At the PBEsol+DMFT level, IrPd2NiSi4 (space group Pm) shows a largest screened d-shell local moment in the paramagnetic phase of 0.025 Bohr magnetons, a largest equal-time local magnetic moment of any d shell of 0.974 Bohr magnetons and a mass enhancement factor of 1.050. According to DFT-PBEsol, Sc5GeSeS4 (space group C2/m, No. 12) ((010) plane strained biaxially by +3.6%) has a density of states within about 0.4 eV of the Fermi energy of 0.237 states/eV per atom, an E_strained − E_unstrained of 27.72 meV per atom and a mean in-plane normal stress in the tension-positive convention of 5.776 GPa. According to DFT-r2SCAN, TiAlSe3 (space group Pnma) has a magnetic moment of 0.2 Bohr magnetons per atom. At the PET-OMAD-S (machine-learned potential) level, CdAsP (space group R3m) shows a C11 of 77.23 GPa, a C12 of 50.76 GPa, a C13 of 34.83 GPa, a C33 of 24.76 GPa and a C44 of 1.86 GPa. At the DFT-PBEsol level, Ag4Pt4Bi (space group I4/mmm, No. 139) (remark: without LO-TO splitting) shows a highest Γ-point phonon frequency of 166 1/cm. According to PET-OMAD-S (machine-learned potential), LiCN (space group Pnma) has a cell volume per atom of 17 A^3/atom. Experiment gives it a volume of 17.69 Å³/atom (diffraction). According to DFT-PBEsol, RhPd4Zn5 (space group P4/mmm) (+2% uniaxial strain along [001]) has a computed band gap Eg of 0.0 eV. At the rVV10 level, C4H10Br2CuN10 (space group P-1, No. 2) (P = 4 GPa) (remark: doubtful: two programs disagree under rVV10) shows a computed band gap Eg of 0.7 eV. At the DFT-PBEsol level, Zr6ZnBi2 (space group P-62m, No. 189) shows a wavenumber of the lowest-lying optical phonon at the Brillouin zone centre (negative if imaginary) of 79.72 1/cm. At the BEEF-vdW level, CdHg3Zn4Se8 (space group P3m1, No. 156) ((10-10) plane strained biaxially by +0.8%) shows a computed band gap Eg of 0.0 eV. At the DFT-HSE06 level, GaAl5P5As (space group P3m1) (-2.4% biaxial strain in the (0001) plane) shows a cell volume per atom of 20 A^3/atom. At the DFT-PBEsol level, HfCrNi6 (space group Pmm2) (on the lattice of TaCrNi6) shows a density of states within about 0.4 eV of the Fermi energy of 0.953 states/eV per atom and a maximum local spin moment of 1.207 Bohr magnetons. At the TPSSh level, C6F8O4 (space group P-1) (at 6 GPa) shows a computed band gap Eg of 3.9 eV. According to DFT (LDA), ZrCo3Al2 (space group P4/mmm, No. 123) has a cell volume per atom of 12 A^3/atom. At the WC level, MgNiO2 (space group P4/mmm, No. 123) shows a computed band gap Eg of 0.0 eV. At the DFT-r2SCAN level, HfMnRhFe (space group P-42m) shows a magnetic moment of 1.5 Bohr magnetons per atom. According to DFT-HSE06, ZrIr6Al (space group P4/mmm, No. 123) has a C33 of 433.3 GPa, a C44 of 207.1 GPa, a ν (Hill average) of 0.285, a longitudinal sound velocity vl (polycrystalline) of 5.310 km s⁻¹, a polycrystalline shear wave velocity of 2.912 km s⁻¹ and a Debye temperature from elastic wave velocities of 395.4 K. At the DFT-r2SCAN level, Re3Pd5 (space group Cmmm, No. 65) shows a density of states within about 0.4 eV of the Fermi energy of 1.118 states/eV per atom. According to DFT-PBEsol, Ag2CuF4 (space group Cmce, No. 64) ((001) plane strained biaxially by +1%) has a magnetic moment of 0.1 Bohr magnetons per atom. At the DFT-HSE06 level, NaAlS2 (space group R3m, No. 160) (in the AgAlS2 lattice) shows a strong optical absorption onset E_onset at 10 μm⁻¹ of 4.852 eV, a power reflection coefficient at 589 nm of 14.69 %, a real part of the complex refractive index at 589 nm of 2.243, an optical constant k at λ = 589 nm of 0.000, a real part of the complex refractive index at 193 nm of 3.324 and an optical constant k at λ = 193 nm of 1.299. According to SG4, Pd4Cu5 (space group I4/mmm, No. 139) has a cell volume per atom of 13 A^3/atom. According to DFT-r2SCAN, TaV2C2 (space group Cmc21, No. 36) has a density of states within about 0.2 eV of the Fermi energy of 0.422 states/eV per atom. At the DFT-r2SCAN level, In4GaP5 (space group I-4, No. 82) shows a ΔEf of -0.4 eV/atom. At the DFT-r2SCAN level, LuScTa2O8 (space group P2, No. 3) shows a cell volume per atom of 12 A^3/atom.